Q: What does HSE06 give for Ag<sub>2</sub>In<sub>2</sub>Sn (101) [P4/mbm] (9.1 Å film)?
A: The calculated bandgap energy is 0.00 eV.

Task: estimate the PBEsol result for TaNbNi<sub>2</sub>Al<sub>4</sub> (010) [Cm] (5.6 Å film).
Answer: calculated bandgap energy 0.00 eV

Task: estimate the PBEsol result for Au<sub>6</sub>Cu<sub>5</sub>In [P2/m].
Answer: calculated bandgap energy 0.00 eV

Task: estimate the HSE03 result for Ag<sub>2</sub>GaBO<sub>4</sub> [I-4].
Answer: calculated bandgap energy 1.82 eV

Task: estimate the PBEsol result for the (010) surface of YZr2Ga [Cmcm] (10.3 Å film).
Answer: calculated bandgap energy 0.00 eV

When bulk Rb2ZrCl4Br2 (alloy, Fm-3m) is measured, the optical gap is 3.78 eV (optical band gap).
Q: What does r2SCAN give for Rb<sub>2</sub>ZrCl<sub>4</sub>Br<sub>2</sub> (010) [C2/m] (7.2 Å film)?
A: The calculated bandgap energy is 3.74 eV.

Task: estimate the r2SCAN result for TiNb<sub>2</sub>Ge<sub>2</sub> (100) [P4/mbm] (10.1 Å film).
Answer: calculated bandgap energy 0.00 eV

Experimentally, Al2Te3 (phase not stated) has a band gap of 2.4 eV.
Q: What does evGW0@r2SCAN give for Al<sub>2</sub>Te<sub>3</sub> [I4<sub>1</sub>md]?
A: The calculated bandgap energy is 2.97 eV.

Task: estimate the HSE06 result for BaCuBiSe<sub>3</sub> (010) [P2<sub>1</sub>/m] (10.4 Å film).
Answer: calculated bandgap energy 1.61 eV

Q: What does HISS give for a (11-20) slab of MgYAu<sub>4</sub>Zn<sub>2</sub> (about 9 Å thick, with Cd for the outermost Au)?
A: The calculated bandgap energy is 0.00 eV.

Q: What does HSE06 give for SrBiO<sub>3</sub> (11-20) [R-3] (12.2 Å film)?
A: The calculated bandgap energy is 2.22 eV.

Q: What does r2SCAN give for Ga2Ti2O7 [P21/c]?
A: The calculated bandgap energy is 3.75 eV.

Task: estimate the BLYP result for MgRh<sub>5</sub>Zn<sub>4</sub> (110) [P4/mmm] (8.5 Å film).
Answer: calculated bandgap energy 0.00 eV

Task: estimate the HSE06 result for VAlO3 [P21/m] (remark: not the ground state).
Answer: calculated bandgap energy 3.02 eV

Q: What does HSE12s give for Ti<sub>2</sub>PtGe<sub>2</sub> [P4/mbm]?
A: The calculated bandgap energy is 0.00 eV.

Q: What does HSE06 give for HfNi<sub>4</sub>P<sub>2</sub> [P4<sub>2</sub>/mnm]?
A: The calculated bandgap energy is 0.00 eV.

Task: estimate the PBEsol result for a (0001) slab of NbAu<sub>4</sub> (about 12 Å thick ({111} on the underlying cubic axes), with Ni for the outermost Au).
Answer: calculated bandgap energy 0.00 eV

In experiments on bulk TiAl (P4/mmm), the band gap is 0 eV (metallic, no gap).
Q: What does mBEEF give for the (010) surface of TiAl [Pmma] (9.7 Å film)?
A: The calculated bandgap energy is 0.00 eV.

Q: What does HSE06 give for SnPtS2Te2 [Imm2] (remark: doubtful)?
A: The calculated bandgap energy is 0.24 eV.

Experiment gives NaVO3 (C2/c) a band gap of 3.1 eV (powder, 295 K, diffuse reflectance).
Task: estimate the HSE06 result for α-NaVO3 [C2/c].
Answer: calculated bandgap energy 5.03 eV

Task: estimate the r2SCAN result for Ba<sub>2</sub>Cu<sub>3</sub>Se<sub>2</sub>O<sub>2</sub> (100) [I4/mmm] (6.0 Å film).
Answer: calculated bandgap energy 0.00 eV

Task: estimate the HISS result for TiNi<sub>2</sub>CuAl<sub>2</sub> (010) [Amm2] (8.5 Å film).
Answer: calculated bandgap energy 0.00 eV

Q: What does HISS give for Rb<sub>2</sub>LiCrI<sub>6</sub> (10-10) [P-3m1] (6.8 Å film)?
A: The calculated bandgap energy is 2.41 eV.

Q: What does HSE06 give for a (010) slab of Sr<sub>3</sub>PdCu (about 8 Å thick (on the ordered crystal's own axes), with Ca for the outermost Sr)?
A: The calculated bandgap energy is 0.00 eV.